DFT results

crystal & space group & lab value & method & result \\
\hline
P2Se5 & P2_1/c, no. 14 & - & PBE0 & lattice constant a 7.184 Å; lattice constant b 22.424 Å; lattice constant c 6.320 Å; cell angle β 115.18 degrees \\
B11 AuTi & - & a = 3.335, c = 6.028 Å & HSEsol & lattice constant a 3.265 Å; lattice constant c 6.101 Å \\
B2 IrSc & Pm-3m, no. 221 & a = 3.206 Å (diffraction) & optB86b-vdW & lattice constant a 3.205 Å \\
PdSn2 & I41/acd & volume = 21.37 Å³/atom (diffraction) & r²SCAN & volume 22.0 Å³/atom \\
reedmergnerite (BNaO8Si3) & - & - & LAK & elastic constant C33 131 GPa; elastic constant C44 61.9 GPa; elastic constant C66 43.1 GPa \\
AuGa2 & Fm-3m, no. 225 & - & revPBE & isotropic shear modulus 16.8 GPa; isotropic Young's modulus 46.1 GPa; isotropic Poisson's ratio 0.376; elastic constant C11 76.5 GPa; elastic constant C12 54.8 GPa; elastic constant C13 54.8 GPa \\
tetragonal O4SrW & - & - & HSEsol & calculated band gap 6.15 eV \\
ZB AsGa & - & bulk modulus = 75 GPa (cubic) & revPBE+D3 & bulk modulus 70 GPa \\
L10 IrNb & - & bulk modulus = 301 GPa (CuAu type) & r2SCAN+rVV10 & bulk modulus 283 GPa \\
orthorhombic CaO3Sn & - & shear modulus = 88 GPa (powder, ultrasonic interferometry) & HSEsol & isotropic shear modulus 93.3 GPa; isotropic Young's modulus 238 GPa; isotropic Poisson's ratio 0.276; elastic constant C11 322 GPa; elastic constant C12 110 GPa; elastic constant C13 130 GPa \\
FeNdO3 & Pnma, no. 62 & a = 5.584, b = 7.764, c = 5.453 Å (powder XRD, on the paper's own axes) & r²SCAN & lattice constant a 5.610 Å; lattice constant b 7.761 Å; lattice constant c 5.443 Å \\
skutterudite As3Rh & - & - & r2SCAN+D4 & elastic constant C33 256 GPa; elastic constant C44 81.1 GPa; elastic constant C66 81.1 GPa \\
galaxite (Al2MnO4) & - & ordered moment = 3.3 μB (spinel, for Mn, neutron diffraction) & r2SCAN+rVV10 & spin moment of Mn 3.94 μB \\
AlO8Te2V & P2_1/c, no. 14 & a = 7.935 Å (298 K, X-ray diffraction, on the paper's own axes) & revTPSS & lattice constant a 7.926 Å; lattice constant b 4.848 Å; lattice constant c 17.635 Å; cell angle β 112.83 degrees \\
corundum-type Mg4O9Ta2 & P-3c1, no. 165 & - & B3LYP & highest phonon at Γ with LO-TO splitting 816 cm⁻¹ \\
CoGa3 & P4_2/mnm, no. 136 & - & HSE06 & net magnetic moment 0.00 μB/atom \\